Calculated properties

r2SCAN+rVV10 gives the (001) Ag₂Ti₂VO₁₀P surface [Pna2₁] a surface energy of 0.69 J m-2.
hybrid DFT (HSE06) predicts that Zr₈Hf₇GeO₃₂ [P4̄2m] (spin-unpolarized) has an enthalpy of formation of -3.47 eV/atom.
DFT (r2SCAN) predicts that Co₈K₅S₁₀ [P1] has an enthalpy of formation of -0.80 eV/atom.
Boltzmann equation in the hybrid HSE06 predicts that V₂MgF₆ [C2/m] (temperature: 300) (remark: without scattering by spins) has an average κL at 300 K (HSE06, BTE) of 12.53 W/(m K), a HSE06 lattice thermal conductivity along the least conductive direction at 300 K of 7.54 W/(m K) and a κ_lat anisotropy (most conductive over least conductive direction) at T = 300 K in HSE06 of 2.5.
DFT-PBEsol predicts that Ti5ZnB3N2 [Cmcm] has an enthalpy of formation of -1.21 eV/atom.
When SrAl12O19 (magnetoplumbite, P63/mmc) is measured, the band gap is 7.6 eV (approximate). hybrid DFT (HSE06) gives SrAl₁₂O₁₉ (strontium hexaaluminate) [P6₃mc] a computed minimum direct band gap of 6.54 eV and a computed SOC-corrected band gap of 6.54 eV.
When MgH2 (P42/mnm) is measured, the volume is 10.27 Å³/atom (diffraction). r2SCAN+rVV10 gives MgH₂ (magnesium hydride) [P3̄m1] a V/N of 11.1 Å³/atom.
r2SCAN, of the electrons alone, at long wavelengths predicts that WAl₆O₁₂ [R3̄] has an optical anisotropy Δn of 0.008 and an optical index n of 1.962.